NaBiS2 (#166), under an applied pressure of 1.5 GPa by PBE+D3 → calculated smallest direct gap 1.497 eV [observed: NaBiS2 (alloy, Fm-3m): band gap = 1.4 eV (nanostructure, optical absorption)]
SnSi7 (#8) by r²SCAN → mean distance from the Sn site to its 4 nearest neighbours 2.527 Å
Ta2Nb3N5 (P-6m2), -0.75% biaxial strain in the (0001) plane by PET-OMat-S (machine-learned potential) (remark: without LO-TO splitting) → highest zone-center phonon frequency 655 cm⁻¹
TaVN2 (#44) by r²SCAN → formation energy -1.35 eV per atom
orthorhombic PtSi (Pnma), +2.4% biaxial strain in the (001) plane by GGA-PBE → longest distance from Si to its first shell of neighbours 2.957 Å, strain normal to the (001) plane -2.133 %
delafossite CuInO2 (#166) by GGA-PBEsol (remark: without LO-TO splitting) → highest zone-center phonon frequency 656 cm⁻¹ [observed: highest zone-centre phonon = 678 cm⁻¹ (3-layer polytype, powder, Raman)]
hexagonal K3Sb, under an applied pressure of 4 GPa by r²SCAN → calculated smallest direct gap 1.174 eV [observed: K3Sb (α, P63/mmc) at ambient pressure: band gap = 1.1 eV]
cubic PbVO3 (#221) by WC → calculated band gap 0.00 eV
MnFeNi (#107) by revTPSS (remark: doubtful: the cells may be in different spin or electronic states, so their differences needn't come from the stated change) → net magnetic moment 0.16 μB per atom
InAlPSb (#25) by GGA-PBE → density 4.373 g/cm³, mean distance to the nearest neighbour 2.550 Å, lattice constant a 4.246 Å, lattice constant b 4.323 Å, lattice constant c 6.093 Å, mean distance from the In site to its 4 nearest neighbours 2.706 Å
Sb2Te3 (#15) by SevenNet-l3i5 (machine-learned potential) (remark: doubtful: it includes the strain energy of another functional's geometry) → formation energy -0.01 eV per atom [observed: Sb2Te3 (R-3m): formation enthalpy = -56.49 kJ/mol (273 K, metal solution calorimetry)]
ScInGa2O6 (#156) by PET-OMat-S+D3(BJ) (machine-learned potential) → volume 11.8 Å³ per atom